{"formula": "NaY3Se4", "sg": "R-3m", "xc": "r²SCAN", "heat of formation [eV per atom]": -2.00}
{"formula": "PbLaBi3Nb2O11Te", "sg": "P21/m, monoclinic", "xc": "Meep, on r2SCAN", "wire-grid extinction ratio (ER) at λ = 248 nm [dB]": 37.9, "transmittance of the wire-grid polariser at a wavelength of 248 nm [%]": 44}
{"formula": "YB", "sg": "R-3m", "xc": "isotropic Eliashberg theory in r2SCAN", "r2SCAN-based isotropic Migdal–Eliashberg critical temperature corrected for spin-orbit interaction where applicable [K]": 4.2}
{"formula": "PbGe5O12", "sg": "P2", "xc": "r²SCAN", "volume [Å³ per atom]": 9.9}
{"formula": "Bi3InS6", "sg": "R3m, rhombohedral", "xc": "a photodiode's simulation (drift-diffusion, with HSE06's gap and carriers and r2SCAN's spectrum)", "photodetector bandwidth [GHz]": 14.73, "bandwidth-efficiency product [GHz]": 7.41, "saturation current density J_sat [A/cm²]": 12833.7, "quantum efficiency η at λ = 940 nm [%]": 50}
{"formula": "PdAs2O6", "sg": "P-31m, trigonal", "xc": "r²SCAN", "ρ_calc [g cm⁻³]": 6.15}
{"formula": "Cs2In2TeS3", "sg": "C2/c, monoclinic", "xc": "HSE06", "computed smallest direct band-gap energy Eg,dir [eV]": 2.93}
{"formula": "CaV2O6", "sg": "C2/c, monoclinic", "xc": "r2SCAN+U", "computed smallest direct band-gap energy Eg,dir [eV]": 3.58}
{"formula": "B1 ZrN", "case": "compare: structure", "xc": "RPBE", "volume calculated with the RPBE functional [Å³ per atom]": 12.31, "formation energy computed using the RPBE functional [eV per atom]": -1.546, "observed": "volume 11.99 Å³/atom (diffraction), formation enthalpy -366 kJ/mol (cubic)"}
{"formula": "CsZnSbTe3", "sg": "P21/m", "case": "temperature: 300", "xc": "Boltzmann equation in PET-MAD, on a structure that the potential relaxed and DFT didn't", "off-diagonal fraction κOD/κL at room temperature (phonon Boltzmann transport, MLFF) [%]": 19.00, "Γ_4ph/Γ_total of heat-carrying modes (300 K, BTE, ML potential) [%]": 11.0, "mean free path above which phonons carry half of the heat at room temperature (Boltzmann transport, machine-learned potential) [nm]": 7.8, "aa component of the lattice thermal conductivity tensor at room temperature (phonon Boltzmann equation, ML interatomic potential) [W m⁻¹ K⁻¹]": 0.35, "MLIP-BTE κl ∥ b at room temperature [W m⁻¹ K⁻¹]": 1.01, "lattice contribution to the c-axis thermal conductivity at room temperature from Boltzmann transport theory with a machine learning potential (MLP) [W m⁻¹ K⁻¹]": 0.36}
{"formula": "SrTaN2", "sg": "R-3m, rhombohedral", "case": "(0001) slab", "xc": "r²SCAN", "surface energy per unit area [J/m^2]": 1.13}
{"formula": "InSnS2", "sg": "R-3m, rhombohedral", "xc": "PBEsol", "volume [Å³ per atom]": 22.7}
{"formula": "Li2MgTiO4", "sg": "C2/m, monoclinic", "xc": "r2SCAN+U", "total magnetic moment per atom [μB/atom]": 0.00}
{"formula": "La4O4Se2S", "sg": "Amm2, orthorhombic", "xc": "r²SCAN", "ρ_calc [g cm⁻³]": 5.90, "energy above the convex hull of competing phases [meV/atom]": 2, "atomisation energy per atom [eV per atom]": 6.33}
{"formula": "Zr(CN2)2", "sg": "Pbcn", "xc": "HSE06", "computed electronic band gap [eV]": 3.71}
{"formula": "ZnSb2", "sg": "P21/c, monoclinic", "xc": "r2SCANh", "volume [Å³ per atom]": 30.9}